Calculated properties

Task: estimate the r2SCAN result for Ge2 Sn1(110) surface (Imma) (H-terminated 4.0 Å slab).
Answer: computed band gap 3.17 eV

Q: What does LDA give for Cs4 Ir1 O4 (C2/m)?
A: The largest spin moment on one atom is 1.519 μB.

Task: estimate the HSE06 result for a molybdenum dopant on a niobium site in Cu4 Nb1 Pd1 (F-43m) (site fraction 1/4) (remark: doubtful: it includes the strain energy of another functional's geometry).
Answer: substitution energy 1.83 eV

Task: estimate the r2SCAN result for a neutral copper antisite on the niobium site in Al1 Cu1 Nb1 (I4mm) (27-atom cell, chemical potentials of the pure elements).
Answer: defect formation energy 1.28 eV

Task: estimate the vdW-DF2 result for Ru substituting for Fe (site 1 of 3) in FeGa (R-3m) (1 in 13) (remark: doubtful).
Answer: net spin moment of the cell 22.95 μB

Task: estimate the MS-B86bl result for a neutral molybdenum antisite on the nickel site in Mo1 Ni1 P2 Sr1 (I-4m2) (25-atom cell, chemical potentials of the pure elements) (remark: doubtful: it includes the strain energy of another functional's geometry).
Answer: defect formation energy 1.09 eV

Experiment gives GeS0.25Se0.75 (alloy, Pnma) a band gap of 1.27 eV (nanostructure, diffuse reflectance).
Task: estimate the LAK result for Ge4 S1 Se3 (P21/m).
Answer: computed widest gap near the Fermi level 1.246 eV and computed gap between filled and empty levels 1.246 eV

Q: What does PBEsol give for a nanosheet of Bi2 F12 Zn1?
A: The ionization potential is 10.50 eV.

Task: estimate the PBEsol result for Ga3 N1 P1 Sb1 (P3m1).
Answer: volume 19.5 Å³ per atom

Q: What does HSE06 give for As1 B2 Nb4 Sn1(11-20) surface (P-6m2) (film 5.0 angstroms in thickness)?
A: The work function is 3.99 eV.

Q: What does GAM give for the (110) surface of Fe3Co2Ni3 (P4mm) (6.9 Å film)?
A: The net moment is 1.79 μB per atom.

Q: What does HSE12 give for Nb2 Si2 Ta1(101) surface (P4/mbm) (film 12.3 angstroms in thickness)?
A: The computed band gap is 0.00 eV.

Q: What does r2SCAN+SOC give for Ni6SiSb (P4/mmm)?
A: The density of states within about 0.4 eV of the Fermi level is 0.631 states/eV per atom.

Q: What does PBEsol give for a neutral copper antisite on the gallium site (site 1 of 2) in Cu1 Ga5 Te8 (P-42m) (supercell size: 28 atoms)?
A: The computed widest gap near the Fermi level is 0.236 eV and the computed gap between filled and empty levels is 0.000 eV.

Task: estimate the HSE06 result for Cr1 Eu1 O3(100) surface (Pnma) (film 8.1 angstroms in thickness) (remark: not the ground state).
Answer: largest spin moment on one atom 6.100 μB

Task: estimate the rev-vdW-DF2 result for Co3 Ni2 Ru1 Ta2 (Cmmm).
Answer: computed band gap 0.00 eV

Task: estimate the BEEF-vdW result for a selenium dopant on a sulfur site (site 2 of 3) in Ge1 S5 Sc5 (C2/m) (site fraction 1/20) (remark: doubtful: it includes the strain energy of another functional's geometry).
Answer: substitution energy 0.61 eV

Task: estimate the PBEsol+DMFT result for the (110) surface of TiPt2Al (P4/mmm) (4.0 Å film).
Answer: largest lasting moment of a d shell in the paramagnet 0.426 μB, largest instantaneous moment of a d shell 1.628 μB and mass enhancement of the quasiparticles 1.398

Task: estimate the SCAN+rVV10 result for In4 P3 Sb1(11-20) surface (R3m) (film 4.3 angstroms in thickness) (remark: doubtful: it includes the strain energy of another functional's geometry).
Answer: surface energy 0.54 J/m²

Q: What does optPBE-vdW give for Co4 Ir1 (I4/mmm)?
A: The density of states within about 0.4 eV of the Fermi level is 1.371 states/eV per atom, the spin polarisation near the Fermi level is -28.47 % and the largest spin moment on one atom is 1.618 μB.

Q: What does LDA give for As2 Nb1 Rh1(100) surface (Pnma) (film 8.5 angstroms in thickness)?
A: The work function is 4.91 eV.

Task: estimate the OFR2 result for As2 Ba1 Na4 (R-3m).
Answer: computed smallest direct gap 0.836 eV

As measured, Cu2 O4 W1 (P1) has a band gap of 1.97 eV (powder, diffuse reflectance).
Q: What does HSE06 give for Cu2 O4 W1 (P-1)?
A: The computed widest gap near the Fermi level is 2.651 eV and the computed gap between filled and empty levels is 2.651 eV.

Task: estimate the HSE06 result for a bismuth dopant on a titanium site (8-fold site) in Sn3 Ti5 (P63/mcm) (site fraction 1/20).
Answer: substitution energy 3.64 eV